{"formula": "rutile MgF2", "sg": "P42/mnm", "case": "(001) surface, 13.8 Å film", "experimental value": "bulk MgF2 (P42/mnm): band gap 12.4 eV (reflectance)", "xc": "HSE06 hybrid DFT", "computed band gap [eV]": 8.1}
{"formula": "monoclinic SnPtSe₄", "sg": "No. 12", "case": "nanosheet, 3-layer", "xc": "optB88-vdW", "me* [m0]": 0.45}
{"formula": "monoclinic Cu₄ZnAl", "sg": "No. 12", "xc": "HSE06 hybrid DFT", "remark": "doubtful", "near-Fermi-level density of states (DOS, window half-width ≈ 0.4 eV) [states/eV per atom]": 0.215}
{"formula": "hexagonal Zr₆FeAl₂", "sg": "No. 189", "case": "neutral Fe on the Al site (Fe_Al), supercell size: 27 atoms, reference: pure elements", "xc": "AM05", "remark": "doubtful: it includes the strain energy of another functional's geometry", "defect formation energy [eV]": 1.3}
{"formula": "BaSrPd2Te2", "sg": "Pc", "xc": "DFT (PBEsol)", "ΔEf [eV per atom]": -1.1}
{"formula": "triclinic Sr₂ZrTaO₆", "sg": "No. 2", "case": "vanadium-on-Ta substitution, 1-in-4 replacement", "xc": "DFT (PBEsol)", "near-Fermi-level density of states (DOS, window half-width ≈ 0.4 eV) [states/eV per atom]": 0.185, "spin polarization near the Fermi level [%]": 19.39, "total spin moment ms of the cell [Bohr magnetons]": 2.578, "largest local spin magnetic moment μ_spin [Bohr magnetons]": 1.726}
{"formula": "InBi", "sg": "P4/nmm", "case": "(101) surface, 6.9 Å film", "xc": "DFT (PBEsol)", "workfunction [eV]": 4.0}
{"formula": "trigonal ZrWMo₂S₈", "sg": "No. 156", "xc": "rVV10", "near-Fermi-level density of states (DOS, window half-width ≈ 0.4 eV) [states/eV per atom]": 0.155}
{"formula": "orthorhombic zirconium disulphide", "sg": "No. 36", "xc": "r2SCAN+D3(BJ)", "atomic volume [A^3/atom]": 23}
{"formula": "K2MnH6", "sg": "Fm-3m", "case": "(110) surface, 11.4 Å film", "xc": "DFT (PBEsol)", "E_vac − E_VBM [eV]": 5.3}
{"formula": "Pb2Sn2SeTe3", "sg": "C2/m", "xc": "BEEF-vdW", "remark": "doubtful: it includes the strain energy of another functional's geometry", "ΔEf [eV per atom]": -0.4}
{"formula": "antiferrodistortive strontium titanium oxide", "case": "neutral Sr on the Ti site (Sr_Ti), 40-atom supercell", "xc": "r2SCAN meta-GGA", "total spin moment ms of the cell [Bohr magnetons]": 2, "largest local spin magnetic moment μ_spin [Bohr magnetons]": 0.467}
{"formula": "monoclinic Sb₂Te₅", "sg": "No. 12", "xc": "SevenNet-l3i5+D3(BJ) (machine-learned potential)", "atomic volume [A^3/atom]": 33}
{"formula": "monoclinic TaAu₄", "sg": "No. 12", "case": "neutral H interstitial defect (Hᵢ), 30-atom supercell", "xc": "TM", "near-Fermi-level density of states (DOS, window half-width ≈ 0.4 eV) [states/eV per atom]": 0.590}
{"formula": "hexagonal Ta₂Ti", "sg": "No. 194", "xc": "PET-OMat-S (machine-learned potential)", "atomic volume [A^3/atom]": 18}
{"formula": "BaAuAgGe2", "sg": "I-4m2", "case": "(100) surface, 9.1 Å film", "xc": "PET-MAD-S 1.6 (machine-learned potential)", "E_surf [J m-2]": 0.8}